Compound, Symmetry, Case, Method, Remark, Result, observed
InGaSSe, -, sheet, HSE, -, calculated widest DOS gap near the Fermi level EF 2.327 eV; calculated highest occupied to lowest unoccupied eigenvalue gap 2.327 eV, -
Sb2S2Se, R-3m, -, rev-vdW-DF2, -, calculated widest DOS gap near the Fermi level EF 0.311 eV; calculated highest occupied to lowest unoccupied eigenvalue gap 0.311 eV, "Sb2S2Se (alloy, Pnma): band gap = 1.42 eV (film, optical transmission)"
ZnTiNb2O8, P2, -, r2SCANh, -, calculated widest DOS gap near the Fermi level EF 3.842 eV; calculated highest occupied to lowest unoccupied eigenvalue gap 3.842 eV, -
Rb2PdHg2Cl8, C2/m, "neutral Hg-on-Rb antisite defect (HgRb), 26-site supercell", DD-RSH-CAM, -, calculated widest DOS gap near the Fermi level EF 2.774 eV; calculated highest occupied to lowest unoccupied eigenvalue gap 2.774 eV; net μ_spin per cell 1 μ_B; maximum local spin moment 0.500 μ_B, -
AlB4N5, Imm2, "neutral Al-on-B antisite defect (AlB) (site 2 of 2), 50-site supercell", DD-r2SCANH, -, calculated widest DOS gap near the Fermi level EF 5.532 eV; calculated highest occupied to lowest unoccupied eigenvalue gap 5.532 eV, -
chalcopyrite cadmium silicon diphosphide, -, -, HSE12, -, calculated widest DOS gap near the Fermi level EF 2.250 eV; calculated highest occupied to lowest unoccupied eigenvalue gap 2.250 eV, band gap = 2.1 eV (single crystal)
In2Ga3Al3Sb8, P1, -, r2SCAN+D3(BJ), -, calculated widest DOS gap near the Fermi level EF 0.464 eV; calculated highest occupied to lowest unoccupied eigenvalue gap 0.464 eV, -
HfTi2GeO8, Pm, "neutral interstitial H atom (H_i), 24-site supercell", HSE, "doubtful: a hybrid seldom loses a moment, so this one has probably kept a false state from its start", calculated widest DOS gap near the Fermi level EF 4.544 eV; calculated highest occupied to lowest unoccupied eigenvalue gap 0.000 eV; net μ_spin per cell 0.000 μ_B; maximum local spin moment 0.210 μ_B, -
Sr2OsO6, P-3, "neutral O self-interstitial (O_i), 27-site supercell", TM, -, calculated widest DOS gap near the Fermi level EF 0.547 eV; calculated highest occupied to lowest unoccupied eigenvalue gap 0.547 eV, -
Ag2TlAlS4, I-4, "Ge replacing Al (GeAl), 1 out of 4", HSE, -, calculated widest DOS gap near the Fermi level EF 1.196 eV, -
RbMgIrCl6, P312, -, HSE, -, calculated widest DOS gap near the Fermi level EF 3.836 eV; calculated highest occupied to lowest unoccupied eigenvalue gap 3.836 eV, -
BaH2Sn2O4, P2_1/m, "Pb replacing Ba (PbBa), 1 out of 4", HSE, -, calculated widest DOS gap near the Fermi level EF 2.684 eV; calculated highest occupied to lowest unoccupied eigenvalue gap 2.684 eV, -
cubic double perovskite strontium aluminum tantalate, -, "Ir replacing Al (IrAl), 1 out of 4", DD-PBE0, -, calculated widest DOS gap near the Fermi level EF 4.692 eV; calculated highest occupied to lowest unoccupied eigenvalue gap 4.692 eV, -
SrCaI4, P2/m, -, DD-RSH-CAM, -, calculated widest DOS gap near the Fermi level EF 5.785 eV; calculated highest occupied to lowest unoccupied eigenvalue gap 5.785 eV, -
Sn3PtS4Se4, P3m1, "Al replacing Sn (AlSn) (site 1 of 3), 1 out of 9", r2SCAN+rVV10, -, calculated widest DOS gap near the Fermi level EF 0.468 eV; calculated highest occupied to lowest unoccupied eigenvalue gap 0.000 eV, -
delafossite YCuO2, R-3m, "Bi substituting for Cu, 1 in 13", GGA-PBEsol, -, calculated widest DOS gap near the Fermi level EF 1.213 eV; calculated highest occupied to lowest unoccupied eigenvalue gap 0.315 eV, undoped YCuO2 (phase not stated): optical gap = 3.5 eV